Calculated properties

- Ag2 In1 La1 Si1 [I4mm]: PBEsol calculated band gap E$_{g}$ 0.0 eV
- CaMgSn [P4/nmm]: v2-sregTM calculated band gap E$_{g}$ 0.0 eV
- GeBi2Se4 [R3m]: HSE06 calculated band gap E$_{g}$ 0.4 eV
- Al1 Ga1 Sb2 [R3m], +1.2% biaxial strain parallel to (0001): HSE06 calculated band gap E$_{g}$ 0.7 eV
- As2 Ba2 Mn1 O2 Zn2 [I4/mmm]: AM05 calculated band gap E$_{g}$ 0.0 eV
- NaCrTiS4 [Cm], at 10 GPa: LDA calculated band gap E$_{g}$ 0.0 eV
- O4 Pb1 Si1 [C222$_{1}$], with the lattice vectors of SnSiO$_{4}$: HSE06 calculated band gap E$_{g}$ 3.1 eV
- C1 N1 Na1 O1 [Cmcm]: HSEsol calculated band gap E$_{g}$ 6.1 eV
- Mg1 S4 Se1 Zn4 [R3m], +2% biaxial strain parallel to (0001): LC-ωPBE calculated band gap E$_{g}$ 7.6 eV
- Ca1 Ga2 S2 Se2 [Cccm], with the lattice vectors of SrGa$_{2}$S$_{2}$Se$_{2}$: HSE06 calculated band gap E$_{g}$ 3.2 eV
- Ge7STe6 [R-3m]: HSE06 calculated band gap E$_{g}$ 0.4 eV
- Cs1 Cu1 Na4 O2 Se1 [P4/mmm]: HSE12 calculated band gap E$_{g}$ 2.5 eV
- L12 CrNi3 [Pm-3m]: OFR2 calculated band gap E$_{g}$ 0.0 eV
- cesium graphite (CsC$_{8}$) [P6/mmm]: HSE06 calculated band gap E$_{g}$ 0.0 eV [experiment: CsC8 (phase not stated): band gap 0 eV (a metal, no gap)]
- Be1 Br4 Cu2 [I-42m]: TM calculated band gap E$_{g}$ 2.1 eV
- Au1 Ru2 Ti3 [P4/mmm]: HSE06 calculated band gap E$_{g}$ 0.0 eV
- As3 Cd4 Cu4 P1 [I4mm], with the lattice vectors of Mg$_{4}$Cu$_{4}$As$_{3}$P: HSE06 calculated band gap E$_{g}$ 0.0 eV
- NaCl-type calcium telluride: HSE06 calculated band gap E$_{g}$ 2.3 eV [experiment: optical gap 4.1 eV]
- TaNbVN3 [P-6]: optB88-vdW calculated band gap E$_{g}$ 0.0 eV
- Br5 Rb2 S1 Ta1 [I4mm], with the lattice vectors of Cs$_{2}$TaSBr$_{5}$: r2SCAN+rVV10 calculated band gap E$_{g}$ 2.0 eV
- Ca1 La2 Zn1 [P4/mmm], +1.6% biaxial strain parallel to (100): HSE06 calculated band gap E$_{g}$ 0.0 eV
- SnGeSi6 [Cm]: HSE06 calculated band gap E$_{g}$ 0.8 eV
- cesium hexabromoniobate(V) (CsNbBr$_{6}$) [R-3m]: HSE06 calculated band gap E$_{g}$ 2.4 eV
- monoclinic hafnium dioxide, -2% biaxial strain parallel to (010): HSE06 calculated band gap E$_{g}$ 5.8 eV [experiment: unstrained HfO2 (monoclinic, P21/c): band gap 5.8 eV]
- PbSO [P21212]: LDA calculated band gap E$_{g}$ 0.0 eV
- Ba1 Cd1 Sb2 Sr1 [Cmc2$_{1}$]: HSE06 calculated band gap E$_{g}$ 1.0 eV
- Br1 Mg1 Sb1 Te2 [C2/m]: TASK calculated band gap E$_{g}$ 2.1 eV
- silver tantalate (AgTaO$_{3}$) [R-3c]: DD-RSH-CAM calculated band gap E$_{g}$ 4.4 eV
- Al1 O1 Sc2 Ti1 [P4/mmm]: r²SCAN calculated band gap E$_{g}$ 0.0 eV
- FePdCu2 [P4mm]: MGGAC calculated band gap E$_{g}$ 0.0 eV
- As1 K2 Nb1 O6 [Fm-3m]: GW (G0W0 from r2SCAN) calculated band gap E$_{g}$ 3.7 eV
- S2 Sb2 Te1 [R3m]: HSE06 calculated band gap E$_{g}$ 1.0 eV